According to DD-r²SCANH, Si substituting for Te in zinc-blende CdTe in F-43m (1 in 16) (remark: doubtful: the k-mesh, or the interpolation on it, may be too coarse) has a calculated width of the largest electronic gap close to E_F of 0.886 eV, a total spin magnetic moment of the cell of 2 Bohr magnetons and a maximum atom-resolved spin moment of 0.275 Bohr magnetons. When undoped CdTe (sphalerite, F-43m) is measured, the band gap is 1.5 eV (at Γ). According to HISS, RbMg4Sb3 in P4/mmm has a calculated width of the largest electronic gap close to E_F of 1.415 eV and a calculated energy gap between occupied and unoccupied states of 1.415 eV. At the HSE06 level, a neutral Na vacancy (site 4 of 4) in Na4FeO3 in Cc (32-atom cell) (remark: doubtful: the run may have ended in a false, metastable or unconverged electronic or spin state) shows a calculated width of the largest electronic gap close to E_F of 0.629 eV, a calculated energy gap between occupied and unoccupied states of 0.629 eV and a total spin magnetic moment of the cell of 15 Bohr magnetons. At the DD-r²SCANH level, P substituting for S (site 1 of 3) in Mg2Zn2S3Se in Pm (1 in 12) shows a calculated width of the largest electronic gap close to E_F of 2.101 eV, a calculated energy gap between occupied and unoccupied states of 1.762 eV, a total spin magnetic moment of the cell of 1 Bohr magnetons and a maximum atom-resolved spin moment of 0.320 Bohr magnetons. At the rev-vdW-DF2 level, a substitutional Ge impurity at the B site in LiSrBO3 in P21/c (1 in 4) shows a calculated width of the largest electronic gap close to E_F of 2.620 eV and a calculated energy gap between occupied and unoccupied states of 0.616 eV. Experimentally, LiSrBO3 (P21/c) has an optical gap of 5.81 eV (powder, Gd-doped phosphor study, sol-gel, diffuse reflectance). According to OFR2, a substitutional Au impurity at the Mg site in MgCdS2 in P-4m2 (1 in 8) has a calculated width of the largest electronic gap close to E_F of 1.157 eV and a calculated energy gap between occupied and unoccupied states of 0.117 eV. At the revPBE0 level, a substitutional vanadium impurity at the Sc site in wolframite-type scandium niobate in P2/c (1 in 4) shows a calculated width of the largest electronic gap close to E_F of 3.919 eV, a calculated energy gap between occupied and unoccupied states of 3.919 eV, a total spin magnetic moment of the cell of 2 Bohr magnetons and a maximum atom-resolved spin moment of 1.852 Bohr magnetons. In the lab, undoped ScNbO4 (monoclinic wolframite-type, P2/c) shows a band gap of 4.8 eV (powder, UV-vis diffuse reflectance). At the HSE06 level, EuHBr in P4/nmm shows a calculated width of the largest electronic gap close to E_F of 2.199 eV, a calculated energy gap between occupied and unoccupied states of 2.199 eV and a maximum atom-resolved spin moment of 6.827 Bohr magnetons. According to TASK, Se substituting for Te in SnTe in Pnma (6.25% Se) has a calculated width of the largest electronic gap close to E_F of 0.772 eV and a calculated energy gap between occupied and unoccupied states of 0.772 eV. Experimentally, SnTe (phase not stated) has a band gap of 0.3 eV (8e+20 carriers per cm³, 4.2 K, p-type, tunnelling). At the HSE06 level, a neutral F interstitial in Pb6SSe2Te3 in P1 (24-atom cell) shows a calculated width of the largest electronic gap close to E_F of 0.789 eV and a calculated energy gap between occupied and unoccupied states of 0.000 eV. According to DD-RSH-CAM, the neutral K vacancy (site 2 of 2) in K2CdPbO4 in P2/m (32-atom cell) has a calculated width of the largest electronic gap close to E_F of 1.908 eV, a calculated energy gap between occupied and unoccupied states of 0.000 eV, a total spin magnetic moment of the cell of 1 Bohr magnetons and a maximum atom-resolved spin moment of 0.180 Bohr magnetons. According to HSE06, Si substituting for Ga (site 3 of 3) in Ga3AlP3As in Pmm2 (1 in 12) has a calculated width of the largest electronic gap close to E_F of 1.958 eV and a calculated energy gap between occupied and unoccupied states of 0.000 eV. According to HSE06, the neutral K vacancy (site 2 of 2) in K3Ta2FeO9 in P-3m1 (30-atom cell) has a calculated width of the largest electronic gap close to E_F of 0.769 eV, a calculated energy gap between occupied and unoccupied states of 0.000 eV, a total spin magnetic moment of the cell of 7 Bohr magnetons and a maximum atom-resolved spin moment of 2.742 Bohr magnetons. According to r2SCAN, a substitutional I impurity at the Br site in hexagonal lanthanum bromide (1 in 18) has a calculated width of the largest electronic gap close to E_F of 3.320 eV and a calculated energy gap between occupied and unoccupied states of 3.320 eV. In experiments on undoped LaBr3 (P63/m), the optical gap is 5.4 eV (10 K, synchrotron luminescence excitation spectra). According to r²SCAN+D3(BJ), Si substituting for Al in Fr2TlAlF6 in Fm-3m (1 in 4) has a calculated width of the largest electronic gap close to E_F of 5.763 eV and a calculated energy gap between occupied and unoccupied states of 0.000 eV. According to GW (G0W0@HSE06), copper(I) tetracyanoborate (CuBC4N4) in P-43m has a calculated width of the largest electronic gap close to E_F of 5.883 eV and a calculated energy gap between occupied and unoccupied states of 5.883 eV. According to HSE06, B4PAsSb2 in I-42m has a calculated width of the largest electronic gap close to E_F of 1.347 eV and a calculated energy gap between occupied and unoccupied states of 1.347 eV. At the HSE06 level, a substitutional In impurity at the Cu site in chalcopyrite-type CuPN2 (1 in 8) shows a calculated width of the largest electronic gap close to E_F of 1.694 eV and a calculated energy gap between occupied and unoccupied states of 0.591 eV. According to HSE06, BeZnTe2 in Cm has a calculated width of the largest electronic gap close to E_F of 2.777 eV and a calculated energy gap between occupied and unoccupied states of 2.777 eV. At the HSE12 level, As substituting for Se (site 1 of 3) in Be2ZnSe3 in Cc (1 in 18) shows a calculated width of the largest electronic gap close to E_F of 2.494 eV, a calculated energy gap between occupied and unoccupied states of 0.975 eV, a total spin magnetic moment of the cell of 0.999 Bohr magnetons and a maximum atom-resolved spin moment of 0.288 Bohr magnetons. At the GAM level, a neutral Al vacancy in CuCdAlS3 in Cm (36-atom cell) shows a calculated width of the largest electronic gap close to E_F of 1.686 eV and a calculated energy gap between occupied and unoccupied states of 0.000 eV. According to r²SCAN50, neutral H in an interstitial position in MgCd2SeTe2 in P3m1 (36-atom cell) (remark: doubtful) has a calculated width of the largest electronic gap close to E_F of 2.216 eV. At the r²SCANh level, a substitutional As impurity at the S site in Ba3Cr2S6 in R-3c (1 in 24) (remark: not the ground state) shows a calculated width of the largest electronic gap close to E_F of 1.313 eV, a calculated energy gap between occupied and unoccupied states of 1.313 eV, a total spin magnetic moment of the cell of 23 Bohr magnetons and a maximum atom-resolved spin moment of 3.176 Bohr magnetons. At the HSE06 level, CaYAgS3 in C2/m shows a calculated width of the largest electronic gap close to E_F of 1.610 eV and a calculated energy gap between occupied and unoccupied states of 1.610 eV.